compound	space group	system	theory	remark	result	observed
Ge1 Sb1	P4/mmm, #123	-	LDA (VWN)	-	total DOS at the Fermi energy 0.528 states/eV per atom; average Fermi velocity 11.72 10⁵ m/s	-
cubic SrF₂	Fm-3m, #225	+1% (110) biaxial strain	LDA	-	lowest Γ-point phonon frequency excluding acoustic modes (imaginary reported as negative) 225.5 cm⁻¹	-
ordered Ta₀.₅Nb₀.₅B	P2₁/m, #11	P21/m-type order, 60% pairs of dissimilar atoms	PBEsol	-	crystal density 11.01 g/cc; nearest-neighbor distance averaged over all atoms 2.135 Å	-
Co3 La1 Si1	P4/nmm, #129	-	PBE	-	total magnetic moment per atom 0.0 μB/atom	-
Tl3AsSe3	R3m	+2.25% shear strain between [1-100] and [11-20]	PBEsol	-	nearest-neighbor distance averaged over all atoms 2.706 Å; shortest center-to-vertex distance in the As coordination polyhedron 2.414 Å; maximum distance from As to its first-shell neighbors 2.418 Å	-
Al1 Ga1 In2 O6	R3, #146	pressure: 9 GPa	HSE06@PBE	-	calculated band-gap energy 4.1 eV	-
Ag1 Al7	P-6m2, #187	-	LDA	-	mean density of states in a window of roughly ±0.2 eV centred on EF 0.396 states/eV per atom	-
β-Li₃VO₄	-	pressure: 12 GPa	r2SCAN	-	calculated smallest direct gap 3.773 eV	Li3VO4 (Pmn21) at ambient pressure: optical gap = 3.87 eV (single crystal, UV-visible transmission edge)
Ge1 Te1	-	2D sheet	PW91+SOC	-	electron affinity 3.4 eV	-
O6 Pb2 Sn1 Ti1	I4/m, #87	-	PBE	-	volume 13 Å^3/atom	-
Ge2 Mg3 N6 Si1	P31c, #159	-	PBE+D3(BJ)	doubtful: it includes the strain energy of another functional's geometry	formation energy from the elements -0.6 eV atom⁻¹	-
Cu	-	-	PBEsol	-	mean density of states in a window of roughly ±0.2 eV centred on EF 0.296 states/eV per atom; average Fermi velocity 10.96 10⁵ m/s; Hill shear modulus 58.58 GPa; Young's modulus (Voigt–Reuss–Hill average) 157.1 GPa; c11 204.4 GPa; c12 144.6 GPa	shear modulus = 46.4 GPa (fcc), Young's modulus = 124 GPa (wire), C11 = 168 GPa (fcc, single crystal, 298 K), C12 = 123 GPa (fcc, single crystal, 298 K)
Al2 Hf1 O6 Pb1	P4/mmm, #123	-	r2SCAN	-	crystal density 8.780 g/cc; nearest-neighbor distance averaged over all atoms 1.982 Å; a-axis lattice constant 3.690 Å; unit cell dimension c 7.440 Å; average Pb-site bond length (12 nearest neighbors) 2.750 Å	-
ordered Si₀.₅Sn₀.₅	P-6m2, #187	-	PBEsol	-	bulk elastic modulus 62 GPa	-
V2O5	C2/m	-	PBE+D3(BJ)	-	energy relative to the Pmmn phase 161.3 meV per atom	-
Ru2FeNi	C2/m	+2.4% biaxial strain in the (001) plane	MACE-MPA-0 (machine-learned potential)	-	volume 13 Å^3/atom	-
Fe1 Mn1 Ni5 Pt1	Immm, #71	uniaxial [001] strain of +2%	LDA	-	mean density of states in a window of roughly ±0.2 eV centred on EF 0.856 states/eV per atom; spin polarization around the Fermi energy -27.04 %; largest local spin magnetic moment μ_spin 3.047 μB	-
As5 Lu4 Ni9	R-3m, #166	-	PBE	-	total magnetic moment per atom 0.0 μB/atom	-
RbLiTa2O6	Pmm2	+1% uniaxial strain along [100]	optB88-vdW	-	energy relative to the unstrained structure 1.308 meV per atom; σ (uniaxial, tension positive) 3.257 GPa	-
WSeTe	Pm	-	rSCAN	-	mean density of states in a window of roughly ±0.4 eV centred on EF 0.238 states/eV per atom	-
Sr2ZrTiO6	I4/m	-1.5% biaxial strain in the (110) plane	PET-OMat-S (machine-learned potential)	-	energy relative to the unstrained structure 6.645 meV per atom; mean in-plane stress (negative in compression) -5.506 GPa	-
Al3 La1 Ni1	I4mm, #107	-	PBE	without LO-TO splitting	maximum zone-center phonon frequency (no LO-TO splitting) 306 cm⁻¹	-
Al1 B2 In1 P4	Amm2, #38	uniaxial [001] strain of +1%	PET-MAD-S 1.6+D3(BJ) (machine-learned potential)	-	volume 17 Å^3/atom	-
Ir1 Si4 V2 Zr1	Pm, #6	fixed ZrTa₂IrSi₄ cell	LDA	-	mean density of states in a window of roughly ±0.2 eV centred on EF 0.720 states/eV per atom	-
Mo2 Nb1 W2	Fmmm, #69	-	PET-MAD-S 1.6 (machine-learned potential)	-	volume 16 Å^3/atom	-
Ge1 Sb2 Se4	I-4m2, #119	pressure: 4 GPa	PET-OMat-S (machine-learned potential)	-	volume 25 Å^3/atom	-
I1 Ni2 P1	Pmn2₁, #31	-	SCAN	doubtful: it includes the strain energy of another functional's geometry	formation energy from the elements -0.1 eV atom⁻¹	-
Hg1 Li1 Sn1	P6₃/mmc, #194	-	PBE	-	a-axis lattice constant 4.979 Å; unit cell dimension c 6.538 Å; crystal density 7.720 g/cc; nearest-neighbor distance averaged over all atoms 3.006 Å	-
Al1 Nb3 Pt1 W3	R3, #146	-	r2SCAN	-	volume 16 Å^3/atom	-
Cd2 Mg1 S1 Se2	P-3m1, #164	-	LDA	-	calculated band-gap energy 0.2 eV	-
half-Heusler ErNiSb	-	-	PBE	-	average Fermi velocity 0.343 10⁵ m/s; largest local spin magnetic moment μ_spin 2.598 μB	-
ordered Hf₀.₅Ti₀.₅Ge	Pmma, #51	uniaxial strain ∥ [001]: -3.6%, transverse dimensions constant	TPSS	-	mean density of states in a window of roughly ±0.2 eV centred on EF 0.469 states/eV per atom	-